Simulation summary

Zr$_{2}$TiSi in P4$_{2}$/n by r2SCAN -> volume per atom 19.5 Å^3/atom
cesium zinc aluminum telluride CsZn2AlTe4 in Ima2 by HSEsol -> volume per atom 38.0 Å^3/atom
SrPd$_{2}$Bi$_{2}$ in P4/nmm by r2SCAN -> volume per atom 25.6 Å^3/atom
K$_{4}$TlVMo$_{2}$O$_{12}$ in P$\bar{3}$ by r2SCAN -> volume per atom 18.0 Å^3/atom
2H-tantalum disulfide in P6$_{3}$/mmc by r2SCAN+rVV10 -> volume per atom 19.5 Å^3/atom [measured: volume = 19.18 Å³/atom (diffraction)]
Au$_{2}$Ti$_{8}$N$_{9}$ in P$\bar{3}$m1 by r2SCAN -> volume per atom 10.6 Å^3/atom
TiWCrCo3SnGe2 in Pmn21 by r2SCAN -> volume per atom 15.2 Å^3/atom
Ti5Ta2Si2N10 in P-3m1 by r2SCAN -> volume per atom 10.1 Å^3/atom